Calculated properties

Calculations on tetragonal Co$_2$HfB$_2$ [No. 139] with HSE06 yield a theoretical band gap of 0.00 eV.

With HSE06, we obtain for a (100)-oriented surface of tetragonal PdMnYSi$_2$ [No. 119] (t$_{film}$ = 8.0 Å) a theoretical band gap of 0.00 eV.

With PBEsol, we obtain for tetragonal CuRuCaSi$_2$ [No. 119] a theoretical band gap of 0.00 eV.

With PBEsol+DMFT, we obtain for monoclinic Ni$_3$Pd$_2$PtMnFe [No. 6] a theoretical band gap of 0.00 eV.

With HISS, we obtain for a (100)-oriented surface of monoclinic scandium(III) selenide [No. 11] (t$_{film}$ = 13.0 Å) a theoretical band gap of 2.06 eV. In the lab, bulk Sc2Se3 (Fddd) shows a band gap of 2.13 eV.

Calculations on a (010)-oriented surface of orthorhombic Sn$_3$Si$_6$C [No. 44] (t$_{film}$ = 3.9 Å) with HSE06 yield a theoretical band gap of 0.21 eV.

Calculations on a (110)-oriented slab of platinum digermanide (with a thickness of about 11 Å) with r2SCAN yield a theoretical band gap of 0.00 eV.

With PBEsol, we obtain for a (100)-oriented surface of orthorhombic Bi$_2$SnAu [No. 59] (t$_{film}$ = 5.9 Å) a theoretical band gap of 0.00 eV.

With HISS, we obtain for rhombohedral Hg$_2$Cd$_3$S$_2$Te$_3$ [No. 160] a theoretical band gap of 0.28 eV.

With PBEsol, we obtain for the (11-20) surface of Ni2Ga2Al [P-3m1] (4.0 Å film) a theoretical band gap of 0.00 eV.

With HISS, we obtain for a (101)-oriented surface of tetragonal InAgBa$_4$ [No. 123] (t$_{film}$ = 15.9 Å) a theoretical band gap of 0.00 eV.

With PBEsol, we obtain for orthorhombic Pb$_3$Mg$_2$Se$_3$TeS [No. 44] a theoretical band gap of 0.66 eV.

Calculations on the (100) surface of AuAg2SiSe4 [I-42m] (5.8 Å film) with r2SCAN yield a theoretical band gap of 0.00 eV.

With HSE06, we obtain for BaAu2SnSe2S2 [C2] a theoretical band gap of 1.82 eV.

Calculations on an ultrathin sheet of trigonal SiBiTe$_3$ [No. 162] (1 monolayer) with HSE06+D3 yield a theoretical band gap of 1.97 eV. Measurements on bulk SiBiTe3 (R-3) find a band gap of 0.25 eV (infrared absorption edge).

Calculations on AuCd-type PtMo with HSE06 yield a theoretical band gap of 0.00 eV.

Calculations on orthorhombic Ir$_3$Mo$_2$Si$_4$ [No. 44] with LDA yield a theoretical band gap of 0.00 eV.

Calculations on trigonal Nb$_4$Pb$_2$SrBa$_2$O$_{15}$ [No. 156] with PBEsol yield a theoretical band gap of 2.69 eV.

Calculations on monoclinic Pd$_2$Y$_2$Si [No. 12] with r2SCAN yield a theoretical band gap of 0.00 eV.

With HSE06, we obtain for a (001)-oriented surface of orthorhombic GaIn$_6$Mg$_5$ [No. 71] (t$_{film}$ = 20.2 Å) a theoretical band gap of 0.00 eV.

Calculations on orthorhombic FeTi$_2$Ta [No. 40] with HSE06 yield a theoretical band gap of 0.00 eV.

With N12-SX, we obtain for a (100)-oriented surface of tetragonal magnesium selenate [No. 82] (t$_{film}$ = 8.1 Å) a theoretical band gap of 5.99 eV.

Calculations on tetragonal gadolinium ditelluride [No. 129] with PBEsol yield a theoretical band gap of 0.00 eV.

Calculations on the (110) surface of MgZnS2 [I-42d] (5.9 Å film) with HISS yield a theoretical band gap of 4.43 eV.

Calculations on BeZn2CdSeTe3 [Cm] with HSE06 yield a theoretical band gap of 1.83 eV.

With SOGGA, we obtain for tetragonal Pd$_8$Cr [No. 139] (remark: not the ground state) a theoretical band gap of 0.00 eV.

With rSCAN, we obtain for LaAlS3 [R-3c] a theoretical band gap of 1.76 eV.

Calculations on tetragonal FeSrCa$_2$O$_6$ [No. 87] with vdW-DF yield a theoretical band gap of 0.00 eV.

Calculations on the (001) surface of Rh5Pt2 [I4/mmm] (13.4 Å film) with HSE06 yield a theoretical band gap of 0.00 eV.

With TASK, we obtain for a (101)-oriented surface of tetragonal Pb$_2$SeTe [No. 141] (t$_{film}$ = 11.2 Å) a theoretical band gap of 1.78 eV. In the lab, bulk PbSe0.5Te0.5 (alloy, Fm-3m) shows a band gap of 0.3 eV (300 K, optical gap).

With HSE06, we obtain for the (100) surface of Ag2HgGeSe4 [I-42m] (14.7 Å film) a theoretical band gap of 1.13 eV.

With HSE06, we obtain for a (11-20)-oriented surface of rhombohedral In$_2$Au$_4$Sb [No. 166] (t$_{film}$ = 7.2 Å) a theoretical band gap of 0.00 eV.